DFT results

We ran r2SCAN on a neutral Pd-on-Fe antisite in FePdSi4 [R-3m] (24-atom cell, from the pure elements) and found that its formation energy is 0.41 eV. When Mg3ZnO4 [C2/m] is calculated with PBEsol, the lattice constant a is 9.906 Å, the lattice constant b is 2.992 Å and the lattice constant c is 5.175 Å. When ε-Ag3Sn [Pmmn, no. 59] is calculated with r²SCAN+D3(BJ)+SOC, the density of states within about 0.2 eV of the Fermi level is 0.260 states/eV per atom. When Ca2SbCl [P3m1, no. 156] is calculated with PET-MAD-S 1.6 (machine-learned potential), the volume is 34.1 Å³/atom. We ran PBE+D3(BJ) on a two-dimensional crystal of BiSb3Se3Te3 [Pm, no. 6] (number of layers: 1) and found that its cleavage energy is 0.43 J/m2. When Cu4SO [P-43m] is calculated with PBE+U, the volume is 16.4 Å³/atom. When the SrCu2Sb2(110) surface [P4/nmm, no. 129] (d_slab = 6.8 Å) is calculated with WC (remark: doubtful), the density of states within about 0.2 eV of the Fermi level is 0.444 states/eV per atom. We ran PBE+D3(BJ) on a slab model of the (110) surface of silver chloride (~10 Å thick) and found that its ionization potential is 5.44 eV. We ran PBEsol on the (100) surface of MgHg2 [I4/mmm] (3.9 Å film) (remark: doubtful) and found that its density of states within about 0.2 eV of the Fermi level is 0.412 states/eV per atom. When the L10 NiFe(101) surface (d_slab = 6.1 Å) is calculated with PBEsol, the surface energy is 2.50 J/m2. We ran PBEsol on lead bromide [P42/mnm, no. 136] and found that its volume is 37.3 Å³/atom. Measurements on PbBr2 (Pnma) find a volume of 30.34 Å³/atom (diffraction). We ran PBEsol on the TiNbSi4(110) surface [F222, no. 22] (d_slab = 8.3 Å) and found that its density of states within about 0.2 eV of the Fermi level is 0.544 states/eV per atom.